DFT results

With PET-MAD-S 1.6 (machine-learned potential), we obtain for Ag1 Br6 K2 W1 (space group Fm-3m, cubic) a volume of 31.1 Å³/atom.
With DFT-PBEsol, we obtain for TaW$_{2}$Mo$_{3}$N$_{6}$ (space group P3m1, trigonal) (under biaxial strain of +1.5% in the (11$\bar{2}$0) plane) a volume of 11.9 Å³/atom.
Calculations on PdAu$_{2}$In$_{3}$ (space group R3m, rhombohedral) with DFT-PBE yield a volume of 23.1 Å³/atom.
Calculations on GeSi$_{5}$C$_{6}$ (space group P3m1, trigonal) with DFT-PBEsol yield a volume of 10.6 Å³/atom.
With MACE-MPA-0 (machine-learned potential), we obtain for Hf2Ti2VN5 (space group C2/m) (+1% biaxial strain in the (001) plane) a volume of 10.5 Å³/atom.
When unstrained PdSi (Pnma) is measured, the volume is 14.65 Å³/atom (diffraction). Calculations on orthorhombic PdSi (under biaxial strain of +2.4% in the (010) plane) with PET-OMAD-S (machine-learned potential) yield a volume of 14.7 Å³/atom.
Experiment gives YbS (Fm-3m) a volume of 22.87 Å³/atom (diffraction). Calculations on NaCl-type YbS with DFT-PBE (remark: doubtful) yield a volume of 22.6 Å³/atom.
In experiments on unstrained GaAs (F-43m), the volume is 22.59 Å³/atom (diffraction). With SevenNet-0 (machine-learned potential), we obtain for ZB GaAs (under uniaxial strain of +0.8% in the [110] direction) a volume of 23.9 Å³/atom.
With DFT-PBEsol, we obtain for HfGe$_{3}$O$_{8}$ (space group Immm, orthorhombic) a volume of 10.3 Å³/atom.
Calculations on SnGe$_{2}$Si$_{3}$N$_{8}$ (space group Pm, monoclinic) (under uniaxial strain of +1% in the [010] direction) with PET-OMat-S (machine-learned potential) yield a volume of 12.2 Å³/atom.
With DFT-PBE, we obtain for Ba$_{2}$TiZrO$_{6}$ (space group P4/mmm, tetragonal) a volume of 14.2 Å³/atom.
Calculations on Zr2CN (space group P4/mmm) with AM05 yield a volume of 12.3 Å³/atom.
With rev-vdW-DF2, we obtain for WMoSe$_{3}$Te (space group P3m1, trigonal) a volume of 21.7 Å³/atom.
As measured, unstrained Tl2Ba2CuO6 (Cmce) has a volume of 15.87 Å³/atom (diffraction). Calculations on Tl-2201 (Tl$_{2}$Ba$_{2}$CuO$_{6}$) (space group I4/mmm, tetragonal) (under uniaxial strain of +1.5% in the [110] direction) with DFT-PBE yield a volume of 16.6 Å³/atom.
Experiment gives PbTe (Fm-3m) a volume of 33.90 Å³/atom (diffraction). Calculations on PbTe (space group P6$_{3}$/mmc, hexagonal) with GFN1-xTB (tight binding) yield a volume of 37.8 Å³/atom.
With DFT-PBE, we obtain for MnFeNi$_{6}$ (space group P4/mmm, tetragonal) (under biaxial strain of +1% in the (001) plane) a volume of 11.5 Å³/atom.